First-principles data

* Ni3AuSi6 (space group R-3m, no. 166): DFT-PBE lattice parameter along the a axis 3.775 angstrom, unit cell dimension c 34.00 angstrom [observed: a = 3.769, c = 33.87 Å (single crystal, single-crystal X-ray diffraction)]
* Ga2TeSe, sheet: DFT-PBE lattice parameter along the a axis 3.981 angstrom, ⟨d_NN⟩ 2.540 angstrom, vertical distance between the top and bottom atoms 4.922 angstrom, minimum first-shell coordination distance d_min of Ga 2.475 angstrom, distance from gallium to the furthest atom in its first coordination sphere 2.660 angstrom
* ordered Hf0.75Zr0.25O2 (space group Amm2, no. 38): DFT-r2SCAN lattice parameter along the a axis 3.572 angstrom, lattice constant b 7.141 angstrom, unit cell dimension c 10.37 angstrom, crystallographic density D_x 9.471 g/cm3, ⟨d_NN⟩ 2.055 angstrom, minimum first-shell coordination distance d_min of Hf 2.050 angstrom
* ordered Mg0.2Zn0.8O (space group Imm2, no. 44), under uniaxial strain of +1.2% in the [010] direction: DFT-r2SCAN lattice parameter along the a axis 3.237 angstrom, lattice constant b 16.32 angstrom, unit cell dimension c 4.499 angstrom, crystallographic density D_x 5.113 g/cm3, ⟨d_NN⟩ 1.971 angstrom, minimum first-shell coordination distance d_min of O 1.957 angstrom
* ZrTiO4 (space group Pmma), -1.5% biaxial strain in the (001) plane: DFT-PBEsol lattice parameter along the a axis 3.835 angstrom, lattice constant b 3.821 angstrom, unit cell dimension c 10.36 angstrom, crystallographic density D_x 4.444 g/cm3, ⟨d_NN⟩ 1.979 angstrom, minimum first-shell coordination distance d_min of Zr 2.006 angstrom [observed: unstrained ZrTiO4 (orthorhombic, Pbcn): density 5.15 g/cm³ (theoretical density from unit cell)]
* H3OBr, atomically thin sheet: DFT-PBE lattice parameter along the a axis 4.949 angstrom, lattice constant b 5.956 angstrom, mean Br-site bond distance (CN = 3) 2.058 angstrom
* HfVSe4 (space group P-3m1), -1% biaxial strain in the (0001) plane: PBE+D3(BJ) lattice parameter along the a axis 3.522 angstrom, unit cell dimension c 23.70 angstrom, crystallographic density D_x 7.113 g/cm3, ⟨d_NN⟩ 2.573 angstrom, minimum first-shell coordination distance d_min of Hf 2.631 angstrom, distance from hafnium to the furthest atom in its first coordination sphere 2.633 angstrom
* rutile titanium(IV) oxide (space group P4_2/mnm, no. 136), -0.5% isotropic strain within the (001) plane: DFT-PBEsol lattice parameter along the a axis 4.571 angstrom, unit cell dimension c 2.950 angstrom, crystallographic density D_x 4.303 g/cm3, ⟨d_NN⟩ 1.944 angstrom, minimum first-shell coordination distance d_min of Ti 1.944 angstrom, distance from titanium to the furthest atom in its first coordination sphere 1.967 angstrom [observed: unstrained TiO2 (rutile, P42/mnm): a = 4.584, c = 2.953 Å, density 4.2 g/cm³]
* SrHfN2 (space group P4/nmm), at 20 GPa: DFT-PBEsol lattice parameter along the a axis 3.851 angstrom, unit cell dimension c 7.758 angstrom, crystallographic density D_x 8.492 g/cm3, ⟨d_NN⟩ 2.075 angstrom, mean Hf-site bond distance (CN = 5) 2.042 angstrom
* Hf2CoGeSi3 (space group Cmcm, no. 63): DFT-PBE lattice parameter along the a axis 3.717 angstrom, lattice constant b 32.21 angstrom, unit cell dimension c 3.702 angstrom
* CaPbHfTiO6 (space group Pm, no. 6): DFT-r2SCAN (remark: doubtful: the cell's symmetry or starting geometry may have kept it from a lower structure) lattice parameter along the a axis 4.176 angstrom, lattice constant b 3.972 angstrom, unit cell dimension c 7.922 angstrom, crystallographic density D_x 7.199 g/cm3
* EuAg5 (space group P6/mmm): DFT-PBE lattice parameter along the a axis 5.671 angstrom, unit cell dimension c 4.694 angstrom, crystallographic density D_x 8.780 g/cm3, ⟨d_NN⟩ 2.917 angstrom, minimum first-shell coordination distance d_min of Eu 3.274 angstrom, distance from europium to the furthest atom in its first coordination sphere 3.681 angstrom [observed: a = 5.62, c = 4.644 Å (diffraction)]
* WTiO4 (space group Pmn2_1, no. 31): DFT-PBE lattice parameter along the a axis 2.865 angstrom, lattice constant b 9.614 angstrom, unit cell dimension c 4.812 angstrom, crystallographic density D_x 7.410 g/cm3, ⟨d_NN⟩ 1.951 angstrom, minimum first-shell coordination distance d_min of O 1.899 angstrom
* VAl5 (space group R-3c, no. 167), +1% isotropic strain within the (0001) plane: DFT-PBE lattice parameter along the a axis 4.994 angstrom, unit cell dimension c 25.97 angstrom, crystallographic density D_x 3.301 g/cm3, ⟨d_NN⟩ 2.708 angstrom, minimum first-shell coordination distance d_min of Al 2.702 angstrom, distance from aluminum to the furthest atom in its first coordination sphere 3.057 angstrom
* SiGe2N4 (space group P2_1/m, no. 11): DFT-r2SCAN lattice parameter along the a axis 7.877 angstrom, lattice constant b 3.020 angstrom, unit cell dimension c 7.900 angstrom, crystallographic density D_x 4.661 g/cm3, ⟨d_NN⟩ 1.774 angstrom, conventional unit cell angle β 119.6 °
* La2PdCuSb4 (space group P-4m2, no. 115), +1.5% isotropic strain within the (001) plane: DFT-PBEsol lattice parameter along the a axis 4.483 angstrom, unit cell dimension c 9.840 angstrom, crystallographic density D_x 7.851 g/cm3, ⟨d_NN⟩ 2.948 angstrom, minimum first-shell coordination distance d_min of Cu 2.673 angstrom, distance from copper to the furthest atom in its first coordination sphere 2.673 angstrom